Calculated properties

Q: What does DFT (PBEsol) give for 8H-silicon carbide [P63mc, no. 186] (+1% biaxial strain in the (0001) plane)?
A: The V/N is 10.5 Å³ per atom.
In experiments on unstrained SiC (8-layer polytype, P63mc), the volume is 10.34 Å³/atom (diffraction).

Task: estimate the DFT (r2SCAN) result for BAlSb2 [R3m, no. 160] (+1% biaxial strain in the (0001) plane).
Answer: V/N 24.1 Å³ per atom

Task: estimate the rev-vdW-DF2 result for 1T-tin diselenide.
Answer: computed E_gap 0.30 eV
As measured, it has a band gap of 1.02 eV.

Task: estimate the DFT (PBE) result for a sheet of PbSnO2 (+3.2% biaxial strain in its plane) (remark: doubtful).
Answer: directionally averaged hole effective mass (harmonic mean) 3.731 m_0 and ΔE vs. the undeformed cell 13.38 meV per atom

Task: estimate the DFT (LDA) result for Mo2Co [Fm-3m, no. 225] (at 1.5 GPa).
Answer: density of states N(E) averaged over approximately E_F ± 0.2 eV 1.242 states/eV per atom and average band velocity magnitude at E_F 3.472 10⁵ m/s

Q: What does CHGNet 0.3.0 (machine-learned potential) give for MoAlGe [P3212, no. 153] (+2.4% biaxial strain in the (0001) plane)?
A: The V/N is 15.6 Å³ per atom.

Q: What does PET-MAD-S 1.6 (machine-learned potential) give for Sn2Si6C7Ge [P3m1, no. 156] (-3% biaxial strain in the (0001) plane, other dimensions held)?
A: The ΔE vs. the undeformed cell is 30.81 meV per atom and the mean in-plane stress σ_∥ (positive = tensile) is -13.49 GPa.

Task: estimate the DFT (PBE) result for ordered Hf0.75Zr0.25O2 [P-42m, no. 111] (+1% uniaxial strain along [001], other dimensions held).
Answer: computed E_gap 4.44 eV